1. cubic GaP: GFN1-xTB (tight binding) volume 22.5 Å³ per atom [measured: volume 20.24 Å³/atom (diffraction)]
2. HfOS (P213): PBE (remark: doubtful: it includes the strain energy of another functional's geometry) energy of formation -2.56 eV per atom
3. Ir3Rh (I4/mmm), (100) surface, 5.7 Å film: PBEsol mean distance to the nearest neighbour 2.632 Å, distance between the film's outermost nuclei 3.700 Å, shortest distance between two atoms 2.617 Å
4. PdNiIn3 (#156), (11-20) surface, 6.7 Å film: revPBE (remark: doubtful) density of states within about 0.2 eV of the Fermi level 0.541 states/eV per atom
5. PtSSe (#12), Sb substituting for Pt (next to 2 S and 4 Se), 8.33% Sb: PBE+D3(BJ) density of states within about 0.4 eV of the Fermi level 0.211 states/eV per atom
6. cubic GaSb, (110) surface, 8.8 Å film: revPBE calculated band gap 0.65 eV [measured: bulk GaSb (zincblende, F-43m): band gap 0.67 eV (300 K)]
7. CaGaGeH (#156): PW91 volume 18.0 Å³ per atom [measured: volume 17.90 Å³/atom (diffraction)]
8. MgPb (Pmma), (001) surface, 5.3 Å film: PBE (remark: doubtful: it includes the strain energy of another functional's geometry) surface energy 0.35 J/m²
9. ordered In0.5Ga0.5S, freestanding sheet: PBE (remark: doubtful) ionization potential 6.23 eV
10. Ga4P2AsSb (Cm), (010) surface, 6.0 Å film: PBEsol electron affinity 4.95 eV
11. GeSiN2O (#4), (100) surface, 14.4 Å film: PBE+D3(BJ) electron affinity 3.75 eV
12. CuTe, neutral Te on the Cu site in a sheet, 32-atom cell: PBE density of states within about 0.4 eV of the Fermi level 0.489 states/eV per atom